First-principles data

According to r2SCAN meta-GGA, trigonal Ge3 Si1 Ta2 (P3_112) has a bulk elastic modulus of 171 GPa. Measurements on TaSi2 (P6422) find a volume of 14.47 Å³/atom (diffraction). At the r2SCAN meta-GGA level, orthorhombic TaSi2 (tantalum disilicide) (Fddd) shows an average volume per atom of 14.6 Å³/atom.